r2SCAN gives AgAlO2 in P63/mmc (+2.4% shear strain between [11-20] and [1-100]) (remark: doubtful: two programs disagree under PBEsol) a directionally averaged hole effective mass (harmonic mean) of 2.575 m_e.

LDA predicts that C6H4N2O4 in P21/c (at p = 3 GPa) has a calculated bandgap energy of 2.15 eV.

rev-vdW-DF2 gives AsS2 in P-3m1 a bulk modulus K of 39 GPa.

PBEsol+DMFT predicts that NbS2 (niobium disulfide) in P63mc has a max. long-lived d moment (PM state) of 0.147 Bohr magnetons, a largest instantaneous d-shell moment m_inst of 1.676 Bohr magnetons and a quasiparticle mass renormalisation of 1.110.

r2SCAN gives CuPt in Pm-3m (remark: doubtful: the cell is unstable against strain in DFT) a C11 of 205.0 GPa, a C12 of 222.1 GPa and a C44 of 106.0 GPa.

revPBE0 predicts that Ca2GeS4 in P21/m (-2.4% uniaxial strain along [001]) has a calculated bandgap energy of 4.10 eV.

r2SCAN predicts that HgZn2Se2Te in Cm has a mean atomic volume of 26.7 A^3/atom.

vdW-DF3-opt1 predicts that Rb2CdGeSe4 in C2 (remark: doubtful: it includes the strain energy of another functional's geometry) has a formation energy of -0.74 eV/atom.

r2SCAN gives TaLuS4 in P2/c an absorption edge at α = 10 μm⁻¹ of 1.913 eV, a reflectivity at 589 nm of 37.32 %, a n(589 nm) of 3.945, an optical extinction coefficient at a wavelength of 589 nm of 0.850, a n(193 nm) of 2.204 and an optical extinction coefficient at a wavelength of 193 nm of 1.873.

LAK gives SnLaSbO6 in P-31c an effective mass of electrons of 0.44 m_e.

PBE0@PBE gives Ca3WO6 (tricalcium tungstate) in Fm-3m (at p = 3 GPa) a calculated bandgap energy of 5.32 eV. Experiment gives Ca3WO6 (P21/c) at ambient pressure a band gap of 3.6 eV (powder, diffuse reflectance).

AM05 predicts that Al2Ir3Ta in P4/mmm has an electronic density of states near the Fermi level (within about 0.2 eV) of 0.271 states/eV per atom.

PET-OMat-S (machine-learned potential) gives ordered MnSe0.5Te0.5 in Pmmn ((001) plane strained biaxially by +3%, remaining dimensions unchanged) (remark: not the ground state) an E(ε) − E(0) of 11.57 meV atom⁻¹ and an average in-plane stress (tensile positive) of 2.722 GPa.

HSE06 gives Al2La4O in I4/mmm a formation energy of -1.03 eV/atom.

SCAN+rVV10 predicts that TiNbCu4Al2 in P4/mmm (+2% biaxial strain in the (001) plane) has an electronic density of states near the Fermi level (within about 0.4 eV) of 0.508 states/eV per atom, an electron spin polarization in an energy window around E_F of 6.27 % and a maximum site-projected spin moment of 0.661 Bohr magnetons.

r2SCAN gives ordered Zr0.5Ti0.5Se2 in C2/m a calculated smallest direct gap of 0.742 eV.

r2SCAN gives Ti6Y2N in P-3m1 (at 1.5 GPa) an electronic density of states near the Fermi level (within about 0.2 eV) of 0.986 states/eV per atom.

PBEsol predicts that CuNaS in Pnma (in the AgCuS lattice) has an effective mass of electrons of 0.11 m_e.

MACE-MPA-0 (machine-learned potential) gives TaCd12 in Im-3 (remark: without LO-TO splitting) a maximum zone-center phonon frequency (no LO-TO splitting) of 127 cm-1.

MVS predicts that NbY6Se12 in R-3 has an electronic density of states near the Fermi level (within about 0.4 eV) of 0.504 states/eV per atom.

LDA gives Cu2Nb in Fd-3m an electronic density of states near the Fermi level (within about 0.2 eV) of 1.474 states/eV per atom and a maximum site-projected spin moment of 0.000 Bohr magnetons.

r²SCAN+rVV10 predicts that Pt4VS6Se4 in P3m1 has a formation energy of -0.56 eV/atom.

LDA gives Pd5Co3 in P4/mmm (remark: without LO-TO splitting) a maximum zone-center phonon frequency (no LO-TO splitting) of 260 cm-1.

HSE06 predicts that VLaNO in P4/mmm has a mean atomic volume of 14.8 A^3/atom.

SOGGA predicts that FeHf3Sc2 in P63/mmc has a mean atomic volume of 20.1 A^3/atom.

SevenNet-0 (machine-learned potential) predicts that AgCo in R-3m (+1.6% biaxial strain parallel to (0001)) has a mean atomic volume of 14.9 A^3/atom.

PET-OMat-S (machine-learned potential) gives MnNi3Fe4 in Pmmm a bulk modulus K of 111 GPa.

PET-MAD-S 1.6 (machine-learned potential) gives Cd2Sn2SeS3 in I4/mmm a formation energy of -0.53 eV/atom.

r2SCAN predicts that NiPt2Rh3Fe2 in Pmm2 (in the Fe2Co3Pt2Ni lattice) has a calculated bandgap energy of 0.00 eV.

HSE06 gives Bi2Ba2O5 in P21/c (+1.5% strain applied along the [010] axis) a calculated bandgap energy of 2.88 eV.

MACE-MPA-0 (machine-learned potential) gives Bi2WO6 (bismuth tungstate) in Aea2 (+2% biaxial strain parallel to (100)) a mean atomic volume of 15.0 A^3/atom. When unstrained Bi2WO6 (Pca21) is measured, the volume is 13.53 Å³/atom (296 K, diffraction).

PBEsol gives Ag2MgGeSe4 in Aem2 a formation energy of -0.35 eV/atom.